Simulation summary

## CsHf₃SnBi₄ intermetallic [P6/mmm, #191], spin-orbit: if heavy
the bands' velocities (r2SCAN, with PBEsol's spin-orbit correction) results
r2SCAN plasma energy including any spin-orbit correction: 2.89 eV

## NbMoN [I41md], spin-orbit: if heavy
anisotropic Eliashberg theory in r2SCAN results
Tc (anisotropic Eliashberg, r2SCAN, any SOC correction included): 3.5 K

## zinc tantalum selenide Zn₃Ta₂Se₃ [Pmc2₁, #26]
r2SCAN results
ΔHf: -0.50 eV atom⁻¹

## TiTa3C4 [Pm-3m]
r2SCAN, from the Fermi surface results
mean intraband plasma frequency: 7.21 eV

## orthorhombic bismuth metasilicate [Cmc2₁, #36]
HSE06 results
magnetic moment per atom: 0.00 Bohr magnetons per atom

## Cu₂ZnSiTe₃S [Cm, #8]
r2SCAN results
density ρ: 5.46 g/cc
decomposition energy ΔEd (compound minus competing phases): 48 meV per atom
atomisation energy per atom: 3.27 eV atom⁻¹

## Mg3CdS4 [R-3m]
HSE06 results
computed band gap: 2.89 eV

## Cu₃TeSe₂ [Imm2, #44]
r2SCAN results
V/N: 21.6 Å^3/atom

## Sc₂O₃ (scandium oxide) [R-3c, #167], temperature: 300
Boltzmann equation in r2SCAN results
lattice thermal conductivity (κxx + κyy + κzz)/3 at 300 K in r2SCAN: 15.8 W/(m·K)
lowest directional κL at 300 K (r2SCAN, phonon BTE): 15.73 W/(m·K)
r2SCAN Boltzmann-transport lattice thermal conductivity anisotropy (highest/lowest direction) at 300 K: 1.01
average phonon broadening relative to mode frequency at 300 K from the BTE with the r2SCAN functional: 1.38 %
fractional contribution of intermode tunnelling to κph at T = 300 K from the phonon Boltzmann equation in r2SCAN: 2.99 %
lab value: Sc2O3 (Ia-3): thermal conductivity = 17 W/(m K) (polycrystal, 300 K)

## NiSn(BO₃)₂ [R-3, #148]
Boltzmann equation in r2SCAN+U results
coherence fraction κC/κL at 300 K (r2SCAN+U, BTE): 1.26 %
mean relative phonon linewidth at 300 K (BTE, r2SCAN+U): 0.86 %

## Ba₄Pt₃Si₁₆P₄ [P-43n, #218]
r2SCAN+rVV10 results
largest principal effective mass of holes: 0.91 m0
VB1–VB2 splitting at the VBM: 0.04 eV
minimum splitting between the top two valence bands near the VBM: 0.00 eV
abs(Ev↑ − Ev↓): 0.00 eV

## TiV6O17 [C2/m]
r2SCAN+D4 results
compression modulus: 41 GPa

## zirconium tungsten rhenium nitride ZrWRe₂N₆ [Ama2, #40]
r2SCAN results
magnetic moment per atom: 0.00 Bohr magnetons per atom

## Li₂PdSn intermetallic [F-43m, #216]
r2SCAN, with independent particles results
imaginary refractive index k of the film at 365 nm: 0.83
real part of the film's complex refractive index at 365 nm: 1.73

## magnesium nickel oxide Mg₄NiO₅ [R-3m, #166]
r2SCAN+U results
density ρ: 4.21 g/cc

## beta-silicon carbide, temperature: 300
r2SCAN+rVV10 results
κL along the highest-κ direction at 300 K (r2SCAN, BTE): 501.21 W/(m·K)
κL (avg., isotopically pure, 300 K, r2SCAN-BTE): 585.29 W/(m·K)
τ_4ph⁻¹/τ_tot⁻¹ for heat-carrying modes (r2SCAN-BTE, T = 300 K): 1.4 %
thermal-conductivity-weighted median phonon mean free path at 300 K from r2SCAN BTE calculations: 517.3 nm
κ_lat along the a axis at 300 K from the phonon Boltzmann equation in r2SCAN: 501.21 W/(m·K)
lattice thermal conductivity along the b axis at 300 K (BTE, r2SCAN): 501.21 W/(m·K)
lab value: thermal conductivity = 4.9 W/(cm K) (β)

## Ti3Fe4SiTe2 [P3m1]
r2SCAN+rVV10 results
density ρ: 7.52 g/cc
decomposition energy ΔEd (compound minus competing phases): 170 meV per atom
atomisation energy per atom: 4.82 eV atom⁻¹

## CaCO₃ (calcium carbonate) [Cc, #9]
r2SCAN results
density ρ: 2.66 g/cc
decomposition energy ΔEd (compound minus competing phases): 7 meV per atom
atomisation energy per atom: 6.07 eV atom⁻¹
lab value: CaCO3 (R-3c): cohesive energy = 2850 kJ/mol (standard enthalpy of atomization); CaCO3 (calcite, R-3c): density = 2.721 g/cm³ (298 K)

## SbP [Cmc21], (010) surface
r2SCAN+D4 results
E_vac − E_VBM: 4.40 eV

## orthorhombic copper(II) tantalate
r2SCAN+U results
density ρ: 8.14 g/cc
decomposition energy ΔEd (compound minus competing phases): -7 meV per atom

## SrAl₂O(BO₃)₂ [P312, #149]
r2SCAN results
compression modulus: 103 GPa

## Al₃AsSe₃ [R3m, #160], temperature: 300
r2SCAN+rVV10 results
κph ∥ c (300 K, BTE, r2SCAN): 16.26 W/(m·K)

## V2O [P42/mnm]
r2SCAN, with independent particles results
imaginary refractive index k of the film at 365 nm: 2.90
real part of the film's complex refractive index at 365 nm: 2.73

## CaCrP2O7 [Cc]
PBEsol+U results
total (electronic + ionic) dielectric constant: 10.4